DFT results

CdV2O6 in C2/m
functional: r2SCAN
average volume per atom: 13.6 A^3/atom
measured: volume = 12.01 Å³/atom (diffraction)

Mg2RhAg in Fm-3m
functional: PBEsol
formation energy from the elements: -0.34 eV atom⁻¹

Cs1 Ga1 Hg1 Te3 in C2/c
functional: r2SCAN+rVV10
theoretical density: 5.74 g/cm3
energy above the convex hull of competing phases: 6 meV per atom
E_coh per atom: 2.64 eV atom⁻¹

Re4 Ti1 W5 in R-3m
functional: r2SCAN
magnetization M: 0.00 Bohr magnetons per atom

Be2 S1 Se1 in P-4m2, (112) slab
functional: r2SCAN
specific surface energy: 0.60 J m-2

In2 S3 Te1 Zn1 in P2/m
functional: r2SCAN+rVV10
average volume per atom: 25.4 A^3/atom

Cd2In3 in I-43d
functional: r2SCAN
average interband ε_2 from 800 to 2500 nm: 86.3
volume-normalized absorption cross-section of a small spherical particle in water, averaged over λ = 700–1350 nm: 1.3 μm² per μm³
volume-normalized absorption cross-section of a small spherical particle in water, averaged over λ = 400–700 nm: 7.3 μm² per μm³

Cs7NaPb8 in Pa-3, temperature: 300
functional: r2SCAN+rVV10
LTC in the direction of easiest heat flow at 300 K from the phonon Boltzmann equation at the r2SCAN level: 0.14 W m⁻¹ K⁻¹
isotopically pure average lattice thermal conductivity at 300 K (r2SCAN, BTE): 0.14 W m⁻¹ K⁻¹
four-phonon contribution to the total scattering rate of heat-carrying phonons at 300 K (BTE, r2SCAN): 15.1 %
phonon MFP at 50% of cumulative κ_L at 300 K from the Boltzmann transport equation with r2SCAN: 11.3 nm
lattice contribution to the thermal conductivity along a at 300 K (Boltzmann transport, r2SCAN functional): 0.14 W m⁻¹ K⁻¹
κ_lat,b (300 K, BTE, r2SCAN): 0.14 W m⁻¹ K⁻¹

AgPbBiSe3 in Imm2
functional: r2SCAN+rVV10
magnetization M: 0.00 Bohr magnetons per atom

Cd1 Mg1 S2 in Pmc21
functional: ensemble Monte Carlo (on r2SCAN's valleys corrected by HSE06)
average electron velocity over the first 50 nm at 100 kV/cm: 1.55 10⁷ cm/s
electron drift velocity under an applied field of 100 kV/cm: 1.75 10⁷ cm/s

La2Bi2Th5O10 in I4/mmm
functional: HSE06
formation energy from the elements: -3.38 eV atom⁻¹

Ga4 N13 P3 Si3 in P-43n, (111) slab
functional: r2SCAN
remark: may be polar
specific surface energy: 2.25 J m-2

Cl2 Hf1 in P63/mmc, temperature: 300
functional: r2SCAN+D4
phonon thermal conductivity along the c axis at 300 K from r2SCAN Boltzmann transport calculations: 0.91 W m⁻¹ K⁻¹
isotope effect P = κ_pure/κ_nat − 1 on the lattice thermal conductivity at 300 K in vdW-corrected r2SCAN: 9.4 %

Al1 F4 N1 O1 in Pc, temperature: 600
functional: PET-MAD corrected by r2SCAN+rVV10, by classical dynamics at 300 K
linear thermal expansion coefficient at 300 K from molecular dynamics with a DFT-corrected potential: 31.3 ppm/K

As2 Ge1 in P-421m
functional: HSE06
computed E_g: 1.39 eV
measured: As2 Ge1 (Pbam): band gap = 1.06 eV

Bi3 K1 in Pm-3m
functional: r2SCAN+rVV10
shear modulus: 14 GPa
tensile modulus: 37 GPa